{"compound": "Li2KCsTe2", "space_group": "P-3m1", "method": "PBEsol", "crystallographic density Dx [g/cm^3]": 3.800, "average nearest-neighbor distance [angstrom]": 3.136, "unit-cell edge length a [angstrom]": 5.009, "unit cell dimension c [angstrom]": 8.869, "mean distance between the lithium site and the 7 closest atoms [angstrom]": 3.067}
{"compound": "rock-salt CsF", "space_group": "Fm-3m", "method": "vdW-DF2", "theoretical smallest direct gap [eV]": 5.419}
{"compound": "ordered Rh3As1.5P0.5", "space_group": "Fmm2", "method": "r2SCAN", "volume per atom [Å³/atom]": 15.0}
{"compound": "ZnCdMg2Te4", "space_group": "P-4m2", "system": "+2% biaxial strain in the (110) plane", "method": "WC", "theoretical energy band gap [eV]": 1.40}
{"compound": "YWN3", "space_group": "Pm", "system": "-1.2% biaxial strain in the (001) plane", "method": "r2SCAN", "volume per atom [Å³/atom]": 15.1}
{"compound": "6H-silicon carbide", "system": "+0.8% biaxial strain in the (0001) plane", "method": "r2SCAN", "ε⊥ (normal to the (0001) plane) [%]": -0.136}
{"compound": "AlCuV", "space_group": "I4mm", "system": "on the lattice of TaCuAl", "method": "PBEsol", "phonon-limited in-plane resistivity ρab at room temperature [μΩ·cm]": 43.82, "phonon contribution to the c-axis resistivity at room temperature [μΩ·cm]": 126.0, "electron-phonon interaction constant lambda": 0.494, "electronic mean free path ℓ at room temperature [nm]": 2.951}
{"compound": "BiBa4P3O10", "space_group": "P1", "method": "r2SCAN", "remark": "doubtful: this method may have relaxed the cell to another structure than the given one", "volume per atom [Å³/atom]": 17.7}
{"compound": "silver indium telluride", "space_group": "P-4m2", "method": "LDA", "volume per atom [Å³/atom]": 31.6, "observed": "AgInTe2 (I-42d): volume 33.02 Å³/atom (diffraction)"}
{"compound": "Ba8Ni3Pt", "space_group": "R-3m", "method": "PBEsol", "volume per atom [Å³/atom]": 40.3}
{"compound": "MoNbSe2Te2", "space_group": "P3m1", "method": "vdW-DF", "density of states N(E) averaged over approximately EF ± 0.2 eV [states/eV per atom]": 0.598, "maximum site-projected spin moment [μB]": 0.001}
{"compound": "quaternary Heusler GaCoFeCr", "space_group": "F-43m", "method": "PBEsol", "elastic tensor component C12 [GPa]": 209.0, "elastic tensor component C44 [GPa]": 125.9, "maximum site-projected spin moment [μB]": 1.444, "Poisson's ratio (Voigt–Reuss–Hill average)": 0.371}
{"compound": "AlInPAs", "space_group": "Pmm2", "system": "-3.6% biaxial strain in the (010) plane", "method": "HSE06", "theoretical smallest direct gap [eV]": 1.567}
{"compound": "Sc4AsP2Te", "space_group": "Cmmm", "method": "PBEsol", "volume per atom [Å³/atom]": 20.0}
{"compound": "Ga4AlP4Sb", "space_group": "Imm2", "system": "-2% biaxial strain in the (001) plane", "method": "GFN1-xTB (tight binding)", "remark": "without LO-TO splitting", "highest optical phonon frequency at Γ [1/cm]": 435}
{"compound": "In2AlMgSr2", "space_group": "Cm", "method": "PBEsol", "theoretical energy band gap [eV]": 0.00}
{"compound": "Na2SrPbCl6", "space_group": "R3", "method": "r²SCAN+SOC", "ΔHf [eV per atom]": -2.05}
{"compound": "Co2Pt2NiAl", "space_group": "P4mm", "method": "TPSS", "remark": "doubtful: it includes the strain energy of another functional's geometry", "ΔHf [eV per atom]": -0.23}
{"compound": "Mg2BaSe2S", "space_group": "Imm2", "method": "optB86b-vdW", "theoretical energy band gap [eV]": 1.75}
{"compound": "YSH", "space_group": "P-6m2", "system": "+1.6% biaxial strain in the (11-20) plane, other dimensions held", "method": "HSE06", "theoretical energy band gap [eV]": 2.63}
{"compound": "Cd2HfO4", "space_group": "C2/m", "system": "+0.75% biaxial strain in the (001) plane", "method": "PET-MAD-S 1.6 (machine-learned potential)", "volume per atom [Å³/atom]": 13.6}
{"compound": "ZnCu2GeSeSTe2", "space_group": "Cm", "method": "MACE-MPA-0 (machine-learned potential)", "K0 [GPa]": 51}
{"compound": "1T-ZrTe2", "space_group": "P-3m1", "system": "+1% uniaxial strain along [11-20]", "method": "BEEF-vdW", "theoretical energy band gap [eV]": 0.00}
{"compound": "Zn3S2Te", "space_group": "I-4m2", "method": "PBEsol", "GH [GPa]": 29.16, "modulus of elasticity (Hill average) [GPa]": 76.38, "elastic tensor component C11 [GPa]": 116.8, "elastic tensor component C12 [GPa]": 32.01, "elastic tensor component C13 [GPa]": 54.28}